LDA gives Sn4S5Se3 (R3m, no. 160) ((0001)-plane biaxial strain: +1.6%) a volume of 24.3 Å³ per atom.
PBEsol+D3 gives GaInPAs (Cm, no. 8) a volume of 24.0 Å³ per atom.
CHGNet 0.3.0 (machine-learned potential) gives fluorite-type SrCl2 (Fm-3m) (-2% biaxial strain in the (001) plane) a volume of 28.4 Å³ per atom. When unstrained SrCl2 (Fm-3m) is measured, the volume is 28.23 Å³/atom (diffraction).
rigid-ion Morse (force field) gives MgCu6O4 (P63mc, no. 186) (remark: doubtful: it relaxed to a cell whose proportions differ from the given one's by over 8%) a volume of 8.3 Å³ per atom.
PBE predicts that Al3ScO6 (Cm, no. 8) has a volume of 9.9 Å³ per atom.
SevenNet-l3i5+D3(BJ) (machine-learned potential) gives Li2TaOF5 (P31) a volume of 11.0 Å³ per atom.
PET-OMat-S (machine-learned potential) predicts that In2YLaO6 (P3m1, no. 156) (pressure: 9 GPa) has a volume of 13.1 Å³ per atom.
SevenNet-l3i5 (machine-learned potential) gives AlLaPbO4 (I4mm, no. 107) a volume of 13.3 Å³ per atom.
PBE gives alpha-GaPO4 (P3121) (+1% biaxial strain in the (0001) plane) a volume of 13.8 Å³ per atom. As measured, unstrained GaPO4 (P3121) has a volume of 12.74 Å³/atom (293 K, diffraction).
PBEsol predicts that Au3InS2 (Pmma, no. 51) has a volume of 26.5 Å³ per atom.
GFN1-xTB (tight binding) gives GaAs (P63/mmc) a volume of 19.8 Å³ per atom. As measured, GaAs (F-43m) has a volume of 22.59 Å³/atom (diffraction).
LDA predicts that Sn2Ag3Co3 (R3m, no. 160) has a volume of 16.0 Å³ per atom.
EAM (force field) gives α-Al a volume of 16.6 Å³ per atom. As measured, it has a volume of 16.41 Å³/atom (diffraction).
r2SCAN+D3(BJ)-ATM predicts that YGa3O6 (R3) (-3% biaxial strain in the (0001) plane) has a volume of 10.2 Å³ per atom.
BLYP predicts that Zr2PbBaO6 (Amm2, no. 38) has a volume of 15.6 Å³ per atom.
r2SCAN+rVV10 predicts that GaB3P4 (Imm2, no. 44) (pressure: 3 GPa) has a volume of 16.4 Å³ per atom.
LDA gives As4SeS (P3m1, no. 156) a volume of 20.0 Å³ per atom.
r2SCAN+rVV10 predicts that Ruddlesden–Popper Nb2SrLi2O7 (I4/mmm, no. 139) has a volume of 11.6 Å³ per atom. Measurements on it find a volume of 11.76 Å³/atom (diffraction).
PBE gives Nb4BCS2 (P-3m1, no. 164) a volume of 14.0 Å³ per atom.
Stillinger-Weber (force field) predicts that Cd2SSe (P3m1, no. 156) ((0001)-plane biaxial strain: -4.5%) has a volume of 24.5 Å³ per atom.
PET-OMat-S (machine-learned potential) gives Sn2NiCu5 (Amm2, no. 38) a volume of 14.1 Å³ per atom.
SevenNet-0 (machine-learned potential) predicts that Hf2CaBaO6 (P4/mmm, no. 123) (pressure: 10 GPa) has a volume of 13.6 Å³ per atom.
PBE gives 2H-Si a volume of 20.4 Å³ per atom. Experiment gives Si (Fd-3m) a volume of 20.02 Å³/atom (diffraction).
vdW-DF-cx gives Al3AuHf2 (R-3m, no. 166) a volume of 17.3 Å³ per atom.
SevenNet-l3i5+D3(BJ) (machine-learned potential) predicts that Si11GeN16 (P1, no. 1) (uniaxial strain ε = -2% along [001]) has a volume of 10.5 Å³ per atom.
PET-OMAD-S (machine-learned potential) gives Al3Hf3C5 (P63/mmc, no. 194) a volume of 11.7 Å³ per atom.
LDA predicts that 2H-SnS2 has a volume of 21.6 Å³ per atom.
PBEsol predicts that Fe2In2CSe (P4mm, no. 99) ((001)-plane biaxial strain: +1.6%) has a volume of 17.5 Å³ per atom.
BLYP predicts that ZnMg (Pmma, no. 51) has a volume of 18.0 Å³ per atom.
r2SCAN gives AlGaInP3 (Cm, no. 8) (uniaxial strain ε = -4.5% along [010]) a volume of 21.5 Å³ per atom.
PBEsol predicts that Ni2NBr (P3m1, no. 156) (pressure: 15 GPa) has a volume of 12.4 Å³ per atom.
r2SCAN gives Zn2NiO3 (P-3m1) a volume of 9.5 Å³ per atom.